Simulation summary

With PBEsol on HSE06 bands + spin-orbit coupling, we obtain for zinc-blende CdS (space group F-43m) (-1.5% uniaxial strain parallel to [111]) a mean mobility of electrons over crystal directions at 300 K of 420.6 cm2/V·s, an electron mobility μe in the loading direction at T = 300 K of 408.5 cm2/V·s, a μn (⊥ stress, avg., 300 K) of 426.6 cm2/V·s, a 300 K hole mobility μp, avg. over crystal directions of 38.18 cm2/V·s, a 300 K mobility of holes in the loading direction of 71.21 cm2/V·s and a mean hole mobility transverse to the applied stress at 300 K of 21.67 cm2/V·s. In the lab, unstrained CdS (P63mc) shows a hole mobility of 0.005 m²/(V s) (300 K, pure). In the lab, unstrained CdS (sphalerite, F-43m) shows an electron mobility of 20 cm²/(V s). Calculations on MoVC (space group Cmmm) with HISS yield a DOS near EF (about ±0.2 eV) of 0.537 states/eV per atom. With PET-OMAD-S (machine-learned potential), we obtain for NaLi₃Br₄ (space group Pm-3m) a B0 of 28 GPa. With r²SCAN, we obtain for hexagonal-diamond Ge (space group P63/mmc) (started as lonsdaleite) an average volume per atom of 23 Å³ per atom. When Ge (Fd-3m) is measured, the volume is 22.64 Å³/atom (298 K, diffraction). With r²SCAN, we obtain for NaLiSc2Se4 (space group I-4) (remark: without LO-TO splitting) a highest Γ-point phonon frequency of 291 cm^-1. With GGA-PBEsol, we obtain for LaBiO2Br2 (space group P4mm) (on the lattice of LaBiO2Cl2) a calculated minimum direct band gap of 2.345 eV. With HSE, we obtain for Ti₃Ir₂NiAl₃ (space group P-62m) ((0001) in-plane biaxial strain of +4.5%) a DOS near EF (about ±0.2 eV) of 0.181 states/eV per atom, an E(ε) − E(0) of 64.87 meV atom⁻¹ and an average in-plane normal stress (+ tensile, − compressive) of 14.60 GPa. Calculations on NbS (space group P-6m2) with rev-vdW-DF2 yield an average volume per atom of 16 Å³ per atom. Measurements on it find a volume of 15.55 Å³/atom (diffraction). With LDA, we obtain for Ga₂TeSe₂ (space group Cm) a ΔEf of -0.4 eV atom⁻¹. With PBEsol+D3, we obtain for Cs₂MgPbTe₄ (space group I-42m) an average volume per atom of 37 Å³ per atom. Calculations on FrCsAg₂Te₂ (space group P-3m1) with MVS yield a directionally averaged hole effective mass (harmonic mean) of 0.291 m_e. Calculations on Mn2SnS4 (space group Cmmm) (+0.75% shear strain between [010] and [100]) with HSE yield a calculated band gap of 1.6 eV. Calculations on Mg₂PbZnSe₄ (space group I-42m) with LDA yield a calculated band gap of 1.2 eV. With r2SCAN+D4, we obtain for Cs₂AgAs (space group Cmcm) an εs of 11. Calculations on Rb₂HOBr (space group P2₁/m) with r²SCAN yield a mean clamped-ion dielectric constant of 2.413 and a directionally averaged long-wavelength refractive index of 1.553. With PET-OMAD-S (machine-learned potential), we obtain for Y₂ZrScP₂ (space group Immm) ((001) in-plane biaxial strain of -0.8%) an E(ε) − E(0) of 1.362 meV atom⁻¹ and an average in-plane normal stress (+ tensile, − compressive) of -1.379 GPa.